First-principles data

According to DFT-r2SCAN, the (010) surface of ZnGeAsP (space group Cc) (ending in ZnGeAsP over ZnGeAsP) has a surface energy of 0.8 J/m².

At the DFT-r2SCAN level, the Mg2SeS (10-14) surface (space group R-3m, no. 166) (outermost layer Mg2SeS, subsurface Mg2SeS) shows a tensile surface stress averaged over directions of 1.6 N/m.

According to r²SCAN+rVV10, the (010) face of barium zinc chloride BaZnCl4 (space group Pbcn, no. 60) (outermost layer 2 Cl, subsurface Zn) has a tensile surface stress averaged over directions of 0.4 N/m.

According to r²SCAN+rVV10 with HSE06 band edges, Co substituting for Cd in cadmium sulfide CdS (space group P63mc, no. 186) (position 2a, x/a = 0, y/b = 0, z/c = 0) (remark: further charges may be stable) has a zero phonon line (electron capture at charge +1) of 1.98 eV, a relaxation energy (electron capture at charge +1) of 0.24 eV, a mean phonon energy (electron capture at charge +1) of 35 meV, a lower bound on the Huang Rhys factor (electron capture at charge +1) of 7.0, a classical barrier to nonradiative capture (electron capture at charge +1) of 3.07 eV and an emission peak if radiative (electron capture at charge +1) of 1.74 eV.

According to r²SCAN with HSE06 band edges, F substituting for O in orthorhombic SrZrO3 (space group Pnma, no. 62) (4c position, (x, y, z) = (0.48, 0.25, 0.57), growth chemical potentials minimizing the defect's E_form) (remark: further charges may be stable) has a formation energy with Fermi level in mid gap of -1.24 eV.

According to DFT-HSE06, the (0001) surface of Ba5Er2Al2ZrO13 (space group P63/mmc) (ending in half a plane of BaO over Al, from the bulk band edges) (remark: 4f levels left out) has an electron affinity of 1.2 eV.

At the DFT-HSE06 level, the (010) face of strontium yttrium silver selenide SrYAgSe3 (space group Cmcm, no. 63) (outermost layer Sr, subsurface 2 Se, from the bulk band edges) shows an ionization potential of 3.6 eV.

According to DFT-HSE06, a random solid solution of LaTi0.5Sc0.5O3 (space group Pnma, no. 62) has a calculated band gap of 2.1 eV.

At the r²SCAN+rVV10 with HSE06 band edges level, a missing Se atom in cesium tin selenide CsSnSe3 (space group P-1, no. 2) (Wyckoff position 2i (0.19, 0.62, 0.61), at the chemical potential limit that most favours the defect) (remark: further charges may be stable; From another starting structure this defect rearranged the whole cell, so a lower form exists, its energies are upper limits, and its levels may be wrong) shows a formation energy with Fermi level at valence band top (charge +2) of -0.52 eV, a formation energy with Fermi level at valence band top (charge 0) of 0.85 eV, a formation energy with Fermi level at valence band top (charge -1) of 2.44 eV and a formation energy with Fermi level at valence band top (charge -2) of 4.11 eV.

At the DFT-HSE06 level, the half-Heusler TiPtGe (111) surface (outermost layer Ge, subsurface Pt, from the bulk band edges) shows an ionization potential of 5.2 eV.

According to DFT-HSE06, the (001) face of barium hafnium oxide Ba2HfO4 (space group I4/mmm, no. 139) (outermost layer O, subsurface Ba, from the bulk band edges) has an electron affinity of -0.3 eV.

At the DFT-HSE06 level, the complex formed by Mg substituting for Hf and C substituting for O in m-HfO2 shows a metastable transition level above valence band (-2/-3) of 3.93 eV, a metastable transition level below conduction band (-2/-3) of 1.76 eV, a metastable transition level above valence band (-3/-4) of 3.88 eV and a metastable transition level below conduction band (-3/-4) of 1.81 eV.

According to r²SCAN+rVV10 with HSE06 band edges, Si substituting for Al in ZnAlSbTe (space group R3m, no. 160) (at the allowed chemical potentials that minimize its formation energy) has a formation energy with Fermi level in mid gap of 1.06 eV.

At the DFT-r2SCAN level, a dilute Al solute in W7Mo (space group Im-3m) (remark: it replaces W; with a chemical potential of 0.0 eV for the replaced atom) shows a heat of solution from its element of -0.17 eV.

According to DFT-r2SCAN, Rh at infinite dilution in Nb (space group Im-3m, no. 229) (remark: it replaces Nb) has a heat of solution from its element of -1.37 eV, a heat of solution at saturation of 0.07 eV, a change of volume of -5.7 Å³ per solute atom and a strongest binding with a neighbouring vacancy of 0.33 eV.

According to r²SCAN on a learned potential's paths, Cu_i diffusion in intermetallic Cu3Al (space group Pmmn, no. 59) (path: the easiest that leads in all three directions) has a migration barrier in all three directions of 0.19 eV.

At the DFT-r2SCAN level, the intermetallic MnCo4Al5 (101) surface (space group P4/mmm, no. 123) (outermost layer CoAl, subsurface CoAl and MnAl) shows a tensile surface stress averaged over directions of 1.7 N/m.

Experimentally, CaMnO3 (Pnma) has a formation enthalpy of -1238 kJ/mol (powder). According to r²SCAN+U, orthorhombic CaMnO3 has a formation energy of -2.5 eV per atom.

According to DFT-r2SCAN, the (110) surface of ZnIn4Ga (space group I422) (ending in In over ZnGa) has a work function of 4.0 eV.

At the r²SCAN+rVV10 with HSE06 band edges level, H at an interstitial site in cesium lithium scandium chloride Cs2LiScCl6 (space group R-3m, no. 166) shows a zero phonon line (hole capture at charge -1) of 3.42 eV, a relaxation energy (hole capture at charge -1) of 1.36 eV, a mean phonon energy (hole capture at charge -1) of 64 meV, a lower bound on the Huang Rhys factor (hole capture at charge -1) of 21.3, a classical barrier to nonradiative capture (hole capture at charge -1) of 0.78 eV and an emission peak if radiative (hole capture at charge -1) of 2.06 eV.

At the DFT-r2SCAN level, the (102) face of lithium praseodymium germanide LiPrGe2 (space group Pnma, no. 62) (outermost layer Pr, subsurface Pr and Li) shows a tensile surface stress averaged over directions of 0.3 N/m.

At the r²SCAN+rVV10 level, the (001) face of barium iron selenide Ba4Fe3Se10 (space group P21/c, no. 14) (outermost layer Se, subsurface Ba) shows a tensile surface stress averaged over directions of 0.5 N/m.

At the DFT-r2SCAN level, NiRhF6 (space group R-3) shows an energy above hull of 0.0 meV/atom, a cohesive energy of 3.86 eV/atom and a density of 4.87 g/cm³.

According to PBE0, Ba substituting for Zr in monoclinic ZrO2 (remark: the host may rearrange around Ba_Zr(0)) has a metastable transition level above valence band (0/-1) of 2.11 eV.